{"compound": "SnGe7", "space_group": "Cm", "system": "+2% biaxial strain in the (001) plane", "method": "SCAN", "density of states within about 0.2 eV of the Fermi energy [states/eV per atom]": 0.028}
{"compound": "cubic BaPbO3", "space_group": "Pm-3m", "method": "DFT-PBE", "remark": "doubtful", "density of states within about 0.2 eV of the Fermi energy [states/eV per atom]": 0.115}
{"compound": "WP2", "space_group": "I4/mmm", "system": "using the WAs2 cell parameters", "method": "r²SCAN+rVV10", "density of states within about 0.2 eV of the Fermi energy [states/eV per atom]": 0.714, "average Fermi velocity [10⁵ m/s]": 5.124}
{"compound": "niggliite (PtSn)", "system": "uniaxial [0001] strain of -0.5%", "method": "DFT-PBEsol", "density of states within about 0.2 eV of the Fermi energy [states/eV per atom]": 0.365, "average Fermi velocity [10⁵ m/s]": 10.05, "E(ε) − E(0) [meV atom⁻¹]": 0.460, "longitudinal stress in uniaxial tension (+) or compression (−) [GPa]": -1.340}
{"compound": "Ta3W3N4", "space_group": "P4mm", "system": "uniaxial [110] strain of +1%", "method": "DFT-PBEsol", "density of states within about 0.2 eV of the Fermi energy [states/eV per atom]": 0.306, "E(ε) − E(0) [meV atom⁻¹]": 2.315, "longitudinal stress in uniaxial tension (+) or compression (−) [GPa]": 6.405}
{"compound": "L10 NiFe", "space_group": "P4/mmm", "system": "-1.6% uniaxial strain along [001]", "method": "DFT-PBE", "density of states within about 0.2 eV of the Fermi energy [states/eV per atom]": 0.640, "average Fermi velocity [10⁵ m/s]": 4.666, "near-EF spin polarization [%]": -48.62, "maximum local spin moment [μ_B]": 2.644, "E(ε) − E(0) [meV atom⁻¹]": 1.857, "longitudinal stress in uniaxial tension (+) or compression (−) [GPa]": -2.940, "observed": "unstrained NiFe (alloy, Fm-3m): ordered moment 2.6 μB (for Fe, neutron diffuse scattering)"}
{"compound": "B1 ZrN", "system": "uniaxial [110] strain of +1%", "method": "DFT-PBEsol", "density of states within about 0.2 eV of the Fermi energy [states/eV per atom]": 0.326, "average Fermi velocity [10⁵ m/s]": 10.30, "E(ε) − E(0) [meV atom⁻¹]": 1.034, "longitudinal stress in uniaxial tension (+) or compression (−) [GPa]": 3.246}
{"compound": "TiGeSi", "space_group": "F222", "system": "+1.5% uniaxial strain along [001]", "method": "DFT-PBE", "density of states within about 0.2 eV of the Fermi energy [states/eV per atom]": 0.391, "longitudinal stress in uniaxial tension (+) or compression (−) [GPa]": 4.759}
{"compound": "NbWO4", "space_group": "I-4m2", "system": "uniaxial [100] strain of +2.25%", "method": "DFT-PBE", "density of states within about 0.2 eV of the Fermi energy [states/eV per atom]": 0.233}
{"compound": "α-Fe", "system": "-2% (001) biaxial strain", "method": "DFT-PBE", "density of states within about 0.2 eV of the Fermi energy [states/eV per atom]": 0.969, "average Fermi velocity [10⁵ m/s]": 4.001, "near-EF spin polarization [%]": 45.17, "maximum local spin moment [μ_B]": 2.150, "average in-plane stress (tensile positive) [GPa]": -5.174, "observed": "unstrained Fe (Im-3m): ordered moment 2.18 μB (for Fe, spin moment, 3d plus 4s, neutron diffraction)"}
{"compound": "hcp Hf", "space_group": "P63/mmc", "method": "LDA (VWN)", "density of states within about 0.2 eV of the Fermi energy [states/eV per atom]": 0.829, "average Fermi velocity [10⁵ m/s]": 3.817, "Drude ħω_p (rms average over x, y and z) [eV]": 4.233, "ħω_p,ab [eV]": 4.154, "c-axis Drude plasma frequency [eV]": 4.387, "directionally averaged resistivity–mean free path product [10⁻¹⁶ Ω m²]": 13.64}
{"compound": "RuPtInSb", "space_group": "Cm", "system": "+1.2% (001) biaxial strain", "method": "DFT-PBEsol", "density of states within about 0.2 eV of the Fermi energy [states/eV per atom]": 0.481}